| Compound | Symmetry | System | Functional | Remark | Result | measured |
|---|---|---|---|---|---|---|
| BaCaHf2O6 | P4/mmm | - | DFT (r2SCAN) | doubtful: it includes the strain energy of another functional's geometry | E_f -3.7 eV per atom | - |
| 27R-SiC | R3m | +0.75% uniaxial strain along [1-100] | DFT (PBE) | - | mean transverse strain ε_trans -0.103 % | - |
| TiTa2NbO8 | Immm | +2% strain applied along the [100] axis | DFT (r2SCAN) | - | cell length a 6.033 angstrom; unit-cell parameter b 6.756 angstrom; c 6.817 angstrom; ρ 7.538 g cm⁻³; average distance from each atom to its closest neighbor 2.014 angstrom; minimum first-shell distance around Nb 2.036 angstrom | - |
| Li2TaNbO6 | R3 | - | RPBE | doubtful: it includes the strain energy of another functional's geometry | E_f -2.5 eV per atom | - |
| CaF2-type nickel disilicide | - | - | DFT (LDA) | - | V/N 13 Å³ per atom | volume 13.17 Å³/atom (diffraction) |
| vanadia | I4/mmm | - | DFT (PBEsol) | - | V/N 15 Å³ per atom | V2O5 (Pmmn): volume 12.80 Å³/atom (292 K, diffraction) |
| Cd3MgZn2O6 | P31m | -1% strain applied along the [11-20] axis | MACE-MPA-0 (machine-learned potential) | - | V/N 15 Å³ per atom | - |
| smithsonite (ZnCO3) | R-3c | - | DFT (LDA) | - | mean electronic dielectric constant ε∞ 3.476; orientationally averaged refractive index in the long-wavelength limit 1.864; birefringence (ne − no) -0.248 | refractive index 1.7, size of the birefringence 0.228 (smithsonite, at 589 nm) |